diamond-cubic Ge by DFT-r2SCAN → density 5.274 g/cm³, mean distance to the nearest neighbour 2.458 Å, lattice constant a 5.677 Å, mean distance from the Ge site to its 4 nearest neighbours 2.458 Å; vs observed: density 5.32 g/cm³ (α), a = 5.65 Å (experimental reference value)
zircon DyVO4 by PBE+U → volume 13.8 Å³/atom; vs observed: volume 13.34 Å³/atom (diffraction)
Al4C2Sn (R3m), pressure: 2 GPa by r²SCAN+rVV10 → density of states within about 0.2 eV of the Fermi level 0.210 states/eV per atom
Sc2GaAlO6 (P-6m2), under uniaxial strain of +2.4% in the [11-20] direction by DFT-HSE06 → calculated smallest direct gap 5.145 eV
wurtzite GaAs by PW91 → lowest optical phonon at the zone centre (negative if imaginary) 55.11 cm⁻¹
YSc2In2N5 (R3m) by RPBE (remark: doubtful: it includes the strain energy of another functional's geometry) → formation energy -0.78 eV/atom
wurtzite ZnTe (P63mc) by SevenNet-0 (machine-learned potential) → elastic constant C44 13.74 GPa, Poisson's ratio (Hill average) 0.338, longitudinal speed of sound in a polycrystal 3.414 km/s, transverse speed of sound in a polycrystal 1.688 km/s, elastic Debye temperature 182.4 K; vs observed: ZnTe (F-43m): Poisson's ratio 0.31, longitudinal speed of sound 3.8 km/s (298 K), Debye temperature 230 K (calorimetric, low-temperature heat capacity)
HgInGaTe4 (C2) by DFT-PBEsol → lattice constant a 8.654 Å, lattice constant b 12.14 Å, lattice constant c 6.120 Å, density 6.536 g/cm³, mean distance to the nearest neighbour 2.689 Å
Mn2Cr3FeO8 (R-3m) by DFT-r2SCAN → largest spin moment on one atom 4.390 μB
rock-salt ZnO by DFT-r2SCAN → volume 9.7 Å³/atom; vs observed: ZnO (P63mc): volume 11.80 Å³/atom (diffraction)
WS2 (P63/mmc), on the lattice of WSe2 by DFT (LDA) → calculated band gap 0.60 eV; vs observed: unstrained WS2 (P63/mmc): band gap 1.35 eV (indirect)
MoSi2C3 (P3m1) by PET-OMat-S (machine-learned potential) → bulk modulus 205 GPa